We ran HSE06+D3(BJ) on a neutral Zn vacancy in Mg3ZnO4 (R-3m) (32-atom cell) and found that its calculated widest DOS gap near the Fermi level EF is 5.065 eV, its calculated energy separation between the highest filled and lowest empty states is 0.000 eV, its total magnetization of the cell is 2 μB and its largest local magnetic moment (spin contribution) is 0.244 μB. We ran GGA-PBEsol on Cd2OS (P4/mmm) and found that its mean atomic volume is 16 Å^3/atom. We ran MS2 on a Cd-for-Al substitution in α-AlF4Rb (P4/mbm) (1 out of 4) and found that its total magnetization of the cell is 1 μB and its largest local magnetic moment (spin contribution) is 0.239 μB. When O3RuSr (I4/mcm) is calculated with SevenNet-0 (machine-learned potential), the E_f is -1.8 eV atom⁻¹. When a neutral B vacancy in ThRu2B2 (Fddd) (30-atom cell, from the pure elements) is calculated with SevenNet-0 (machine-learned potential), the formation energy is 1.3 eV. We ran PBE0@PBE on GeTe4Zr (Cmc21) and found that its calculated bandgap energy is 1.6 eV. In experiments on GeTe4Zr (Cmc21), the optical gap is 0.5 eV (roughly, an indirect gap, at room temperature, from a Tauc plot, on bulk flakes). We ran r2SCAN+D3(BJ) on a neutral vacant Zr site (site 2 of 3) in PtS4Te4Zr3 (Pm) (24-atom host supercell, chemical potentials taken from the elemental phases) and found that its formation energy is 6.0 eV. We ran HSE on a sheet of GaTe and found that its calculated widest DOS gap near the Fermi level EF is 2.327 eV and its calculated energy separation between the highest filled and lowest empty states is 2.327 eV. We ran GGA-PBE on a (111)-oriented slab of FeNi3 (around 8 angstroms thick, outermost nickel swapped out for cobalt) (remark: doubtful) and found that its spin polarization near the Fermi level is -74.73 %. When Au4Cd3Zn (R-3m) is calculated with GGA-PBE, the near-Fermi-level density of states (DOS, window half-width ≈ 0.4 eV) is 0.302 states/eV per atom. When a P-for-Se substitution (next to 2 Hf and 1 Zr) in HfSe4Zr (P21/m) (6.25% P doping) is calculated with PBE+D3(BJ), the cell length a is 8.863 Å, the b-axis lattice constant is 3.710 Å, the lattice constant c is 8.727 Å, the mean dopant–neighbour distance over the 3 closest atoms is 2.538 Å and the volume change per atom is -1.841 %. We ran GGA-PBE on the (10-10) surface of Pd5Ni (P-3m1) (9.6 Å film) and found that its surface energy per unit area is 1.5 J m⁻². When O8SiSn3 (C2) is calculated with PBE0@PBE, the calculated bandgap energy is 4.6 eV. We ran AM05 on the (100) surface of In5N4As (Imm2) (5.5 Å film) (remark: doubtful: it includes the strain energy of another functional's geometry) and found that its surface energy per unit area is 1.0 J m⁻². When VW3(010) (Cmmm) (slab thickness = 4.4 Å) is calculated with PET-MAD-S 1.6 (machine-learned potential), the surface energy per unit area is 3.4 J m⁻². We ran GGA-PBE on CdHgSe4Zn2 (P-42m) and found that its mean atomic volume is 27 Å^3/atom. When a neutral vacant Te site (site 7 of 9) in a sheet of Bi5SbTe9 (30-atom host supercell, chemical potentials taken from the elemental phases) is calculated with r²SCAN, the formation energy is 1.6 eV. We ran r²SCAN on the (010) surface of GeSiO4 (P21/c) (6.6 Å film) and found that its E_vac − E_VBM is 8.9 eV. When VTaC2 (P-6) is calculated with GGA-PBE, the E_f is 0.0 eV atom⁻¹. When Ga-I(010) (slab thickness = 19.1 Å) is calculated with r2SCAN+D3(BJ), the near-Fermi-level density of states (DOS, window half-width ≈ 0.2 eV) is 0.402 states/eV per atom. When a sheet of MoReS4 (Cm) (3 layers) is calculated with DFT-LDA, the energy of cleavage is 0.3 J m⁻². We ran GGA-PBEsol on GeMoSi(100) (I4mm) (slab thickness = 11.5 Å) and found that its near-Fermi-level density of states (DOS, window half-width ≈ 0.2 eV) is 0.602 states/eV per atom. When a (001)-oriented slab of Al3Ru2 (around 7 angstroms thick, outermost aluminum swapped out for germanium) is calculated with r²SCAN (remark: doubtful), the near-Fermi-level density of states (DOS, window half-width ≈ 0.2 eV) is 0.526 states/eV per atom. When a neutral Ge vacancy in Sn2GeSi (R3m) (28-atom cell, from the pure elements) is calculated with GGA-PBE, the formation energy is -0.1 eV.